Calculated properties

brucite MgH2O2 (P-3m1) was studied in LDA, where its calculated band gap equals 4.5 eV.
Experiment gives Ga2AlN3 (alloy, P63mc) a band gap of 4.09 eV (film, photoluminescence peak). Within B3LYP, Ga2AlN3 (P3m1) (+2% biaxial strain in the (0001) plane) is found to have a calculated band gap of 3.9 eV.
Within PBE, MoZr3N4 (P-6m2) is found to have a calculated band gap of 0.0 eV.
Ga2AlPSb2 (I-4m2) was studied in PBEsol, where its calculated band gap equals 0.4 eV.
In the lab, ZnSe (F-43m) shows a band gap of 2.7 eV (p-type). Within HSEsol, zinc(II) selenide (+1% biaxial strain parallel to (111)) is found to have a calculated band gap of 2.3 eV.
When unstrained BAs (zincblende, F-43m) is measured, the band gap is 1.82 eV. cubic boron arsenide (ε_biax = +2.25% in the (001) plane, all other strains zero) was studied in GW (G₀W₀@PBEsol), where its calculated band gap equals 1.5 eV.
Within revPBE, Ta2RuCu (I4/mmm) is found to have a calculated band gap of 0.0 eV.
Within PBEsol+SOC, NbCuRhAl (P4mm) is found to have a calculated band gap of 0.0 eV.
Experimentally, unstrained GaP0.5As0.5 (alloy, F-43m) has a band gap of 2.0 eV (300 K). CuAu-ordered GaP0.5As0.5 (P-4m2) (+1.5% biaxial strain parallel to (001)) was studied in GW (G₀W₀@PBE), where its calculated band gap equals 1.6 eV.
hexagonal lithium phosphide (-1% biaxial strain parallel to (11-20)) was studied in r²SCAN, where its calculated band gap equals 1.1 eV.
Within PBEsol, Li4Cl3F (Pm-3m) is found to have a calculated band gap of 5.7 eV.
Experimentally, unstrained ZnO (wurtzite, P63mc) has a band gap of 3.4 eV (300 K). Within HSE06@PBE, zinc(II) oxide (-0.5% biaxial strain parallel to (0001)) is found to have a calculated band gap of 2.6 eV.